{"formula": "TaAu2", "sg": "P6/mmm, no. 191", "xc": "optB86b-vdW", "atomic volume [Å^3/atom]": 17.2}
{"formula": "Mo3CAs", "sg": "Cmcm, no. 63", "xc": "DFT (LDA)", "near-Fermi-level density of states (DOS, window half-width ≈ 0.2 eV) [states/eV per atom]": 0.737}
{"formula": "Zr2WTi2C5", "sg": "R-3m, no. 166", "case": "at p = 16 GPa", "xc": "DFT (r2SCAN)", "relative volume change [%]": -5.217}
{"formula": "ScCr2AlO6", "sg": "R3", "case": "+1.6% uniaxial strain along [0001], other dimensions held", "xc": "hybrid DFT (HSE06)", "magnetic moment [μB per atom]": 0.60}
{"formula": "Ga3AlSe3S", "sg": "P3m1, no. 156", "case": "(0001)-plane biaxial strain: -1.5%", "xc": "rev-vdW-DF2", "atomic volume [Å^3/atom]": 23.6}
{"formula": "Cs2NiRhS4", "sg": "P2/c, no. 13", "case": "-3% uniaxial strain parallel to [010]", "xc": "DFT-PBEsol", "atomic volume [Å^3/atom]": 20.9}
{"formula": "CsPbI3", "sg": "Cmcm, no. 63", "xc": "DFT-PBEsol", "E_form [eV/atom]": -1.20, "measured": "CsPbI3 (Pnma): formation enthalpy -538.9 kJ/mol (solution calorimetry in DMSO)"}
{"formula": "wakefieldite (YVO4)", "case": "+2% biaxial (100) strain at constant perpendicular cell length", "xc": "DFT (r2SCAN)", "CBM effective mass [mₑ]": 1.22}
{"formula": "C8H8N2Se2", "sg": "C2/c, no. 15", "case": "at p = 3 GPa", "xc": "HSE06+D3(BJ)", "theoretical E_g (direct) [eV]": 1.815}
{"formula": "PbNiPt2O6", "sg": "Cmmm", "xc": "MACE-MPA-0 (machine-learned potential)", "remark": "without LO-TO splitting", "highest phonon wavenumber at q = 0 (without LO–TO splitting) [cm-1]": 632}
{"formula": "MoFe2Pt", "sg": "I-4m2, no. 119", "xc": "DFT (LDA)", "lowest zone-centre optic mode frequency (negative when imaginary) [cm-1]": 144.7}
{"formula": "Y2Se3", "sg": "Ia-3", "xc": "MACE-MPA-0 (machine-learned potential)", "remark": "without LO-TO splitting", "highest phonon wavenumber at q = 0 (without LO–TO splitting) [cm-1]": 199}
{"formula": "Pd6AuCu2Sn3", "sg": "Pmmm, no. 47", "xc": "DFT (r2SCAN)", "near-Fermi-level density of states (DOS, window half-width ≈ 0.4 eV) [states/eV per atom]": 0.426}
{"formula": "Al4Fe2IrRh", "sg": "P4/mmm, no. 123", "xc": "DFT-PBEsol", "near-Fermi-level density of states (DOS, window half-width ≈ 0.2 eV) [states/eV per atom]": 0.734}
{"formula": "SnMn2SeS2", "sg": "C2/m", "case": "on the lattice of SnPt2SeS2", "xc": "HISS", "magnetic moment [μB per atom]": 1.30}
{"formula": "PdNi6Cu3Sn2", "sg": "P-3m1, no. 164", "xc": "DFT (r2SCAN)", "atomic volume [Å^3/atom]": 12.6}
{"formula": "TlPbBr3", "sg": "Pm-3m, no. 221", "xc": "PET-OMAD-S (machine-learned potential)", "Voigt–Reuss–Hill shear modulus [GPa]": 5.66, "Young's modulus E in the Hill approximation [GPa]": 15.66, "energy difference ΔE with respect to the Pnma phase [meV per atom]": 134.3, "Poisson's ratio (Voigt–Reuss–Hill average)": 0.385}
{"formula": "Heusler VFe2Al", "case": "(001)-plane biaxial strain: -0.5%", "xc": "DFT (r2SCAN)", "total energy per atom referenced to zero strain [meV per atom]": 0.952, "mean in-plane stress (negative in compression) [GPa]": -2.629}
{"formula": "NiAg8", "sg": "I4/mmm, no. 139", "xc": "WC", "remark": "doubtful: the k-mesh, or the interpolation on it, may be too coarse", "near-Fermi-level density of states (DOS, window half-width ≈ 0.2 eV) [states/eV per atom]": 0.344}
{"formula": "Co2AlSi", "sg": "Fm-3m, no. 225", "case": "ferromagnetic order", "xc": "WC", "magnetic moment [μB per atom]": 0.27}
{"formula": "InAl3BP5", "sg": "R3m, no. 160", "xc": "DFT-PBEsol", "atomic volume [Å^3/atom]": 19.6}
{"formula": "ThZrTiO6", "sg": "Cm, no. 8", "case": "-1.6% uniaxial strain parallel to [100]", "xc": "DFT (r2SCAN)", "remark": "doubtful", "CBM effective mass [mₑ]": 3.79}
{"formula": "WNb2S6", "sg": "P-6m2, no. 187", "case": "at p = 1 GPa", "xc": "LAK", "near-Fermi-level density of states (DOS, window half-width ≈ 0.2 eV) [states/eV per atom]": 0.573}
{"formula": "PdCuSb4", "sg": "P4/mmm, no. 123", "xc": "DFT (r2SCAN)", "near-Fermi-level density of states (DOS, window half-width ≈ 0.2 eV) [states/eV per atom]": 0.419}